Simulation summary

[GFN1-xTB (tight binding)] δ′-Ti2N [I41/amd], -1.2% uniaxial strain along [001]: cell volume per atom = 12.2 Å³ per atom; vs expt.: unstrained Ti2N (I41/amd): volume 12.58 Å³/atom (diffraction)
[rMS-RPBEl] VW₂ [P2₁/m] (remark: doubtful: it includes the strain energy of another functional's geometry): ΔH_f = -0.08 eV per atom
[DFT (LDA)] V₃Zn [Pm-3m], spins ferromagnetic: near-Fermi-level density of states (DOS, window half-width ≈ 0.4 eV) = 1.270 states/eV per atom, largest on-site spin moment = 0.000 μ_B
[DFT (LDA)] V4Cu5O12 [C2/c] (remark: doubtful: it includes the strain energy of another functional's geometry): ΔH_f = -1.86 eV per atom
[rVV10] C₆H₄F₄Br₂P₂ [P-1], at 4.5 GPa: computed minimum direct band gap = 2.632 eV
[r2SCAN+D3(BJ)] TaSn₃SSe₇ [P3m1], +1% biaxial strain in the (0001) plane: near-Fermi-level density of states (DOS, window half-width ≈ 0.4 eV) = 0.218 states/eV per atom, energy relative to the unstrained structure = 2.274 meV atom⁻¹, mean in-plane stress σ_∥ (positive = tensile) = 1.408 GPa
[DFT (PBEsol)] La2FeAlO6 [C2/m], +3% biaxial strain in the (001) plane: net magnetization = 0.50 Bohr magnetons per atom
[DFT (r2SCAN)] Ba₂Ir₃Pt [Cm] (remark: doubtful): ΔH_f = -0.33 eV per atom
[hybrid DFT (HSE06)] Be₅Fe [F-43m], -3% uniaxial strain along [001]: computed energy band gap = 0.00 eV
[hybrid DFT (HSE06)] Mg₂Zn₂Se₃Te [P3m1]: computed minimum direct band gap = 1.689 eV
[r2SCAN+D3(BJ)] C₈H₈N₂O₂ [C2/c], at 4.5 GPa (remark: without LO-TO splitting): ω_max(Γ) = 3249 cm-1
[DFT (PBEsol)] Ca2RuPdZn [Imm2]: ΔH_f = -0.25 eV per atom
[hybrid DFT (HSE06)] Ru₃Sn₄ [R-3m]: cell volume per atom = 18.1 Å³ per atom
[DFT (r2SCAN)] BaTl₂O₄ [Cmcm], +1% uniaxial strain along [001]: lattice parameter a = 3.528 Å, lattice parameter b = 11.35 Å, length of lattice vector c = 11.06 Å, mass density = 9.154 g cm⁻³, average nearest-neighbor distance = 2.282 Å, shortest bond length from Ba to its first coordination sphere = 2.634 Å
[BEEF-vdW] CaZrWO₆ [P312]: C33 = 98.90 GPa, C44 = 36.21 GPa, isotropic Poisson ratio (VRH) = 0.291, polycrystalline longitudinal sound velocity = 5.426 km/s, aggregate shear-wave velocity V_S = 2.945 km/s, Debye temperature from elastic constants = 405.6 K
[MACE-MPA-0 (machine-learned potential)] Sc₆Mn₃AlGa₂C₃ [C2/m]: cell volume per atom = 15.4 Å³ per atom
[PET-OMAD-S (machine-learned potential)] Y6AsBi3Sb2 [C2], +1.5% uniaxial strain along [100]: energy relative to the unstrained structure = 1.332 meV atom⁻¹, uniaxial stress (tension positive) = 1.003 GPa
[DFT (r2SCAN)] hcp Ti: lattice parameter a = 2.935 Å, length of lattice vector c = 4.641 Å, mass density = 4.593 g cm⁻³, average nearest-neighbor distance = 2.873 Å, shortest bond length from Ti to its first coordination sphere = 2.873 Å, longest Ti bond length in the first coordination shell = 2.935 Å; vs expt.: a = 2.95, c = 4.72 Å, density 4.5 g/cm³ (wire)
[DFT (PBEsol)] Ag₂Cu₂AlInGa₂Se₄Te₄ [C2], -1% biaxial strain in the (100) plane: cell volume per atom = 25.9 Å³ per atom
[DFT (r2SCAN)] Ag2Cu4Pt [Imm2]: cell volume per atom = 13.8 Å³ per atom
[SOGGA11] CoNi₅ [P2/m], +1.5% biaxial strain in the (100) plane: cell volume per atom = 12.0 Å³ per atom
[GLLB-SC] Pb₂AlNbO₆ [Fm-3m], +2.4% uniaxial strain along [110], other dimensions held: harmonic mean of the directional hole effective masses = 0.520 m_e
[DFT (PBEsol)] LaAg₅Se₄ [C2/m], +1.6% biaxial strain in the (100) plane: cell volume per atom = 23.6 Å³ per atom
[PET-OMat-S (machine-learned potential)] La₂Ag₃Sn₆ [I4mm]: ΔH_f = -0.40 eV per atom
[hybrid DFT (HSE06)] Cd2Zn3Se3Te2 [Cm]: ΔH_f = -0.71 eV per atom
[DFT (r2SCAN)] IrCuS₄ [P2/m]: mass density = 5.976 g cm⁻³, average nearest-neighbor distance = 2.233 Å, lattice parameter a = 4.605 Å, lattice parameter b = 3.476 Å, length of lattice vector c = 6.671 Å, lattice angle β of the conventional cell = 92.31 °
[vdW-DF3-opt2] SiSb₄Te₇ [P-3m1] (remark: doubtful: the gap is so narrow that the bands may be crossed or inverted): computed energy band gap = 0.04 eV
[DFT (r2SCAN)] Ta₂Mn₃Al [P4/mmm], -3.6% biaxial strain in the (110) plane, other dimensions held: computed energy band gap = 0.00 eV
[MACE-MPA-0+D3(BJ) (machine-learned potential)] C₂H₂N₂S [Pnma] (remark: without LO-TO splitting): ω_max(Γ) = 3333 cm-1
[DFT (r2SCAN)] orthorhombic IrSi, +0.5% biaxial strain in the (001) plane: longest Ir bond length in the first coordination shell = 2.565 Å, strain component in the direction normal to (001) = -0.417 %
[TM] Ga₂Al₆P₆BiSb [Cm], at 1.5 GPa (remark: doubtful: the average over energy may be far from the value at the Fermi level itself, and can even change the other way): near-Fermi-level density of states (DOS, window half-width ≈ 0.4 eV) = 0.104 states/eV per atom
[hybrid DFT (HSE06)] Ni₂Te [Cmcm] (remark: doubtful: it includes the strain energy of another functional's geometry): ΔH_f = -0.03 eV per atom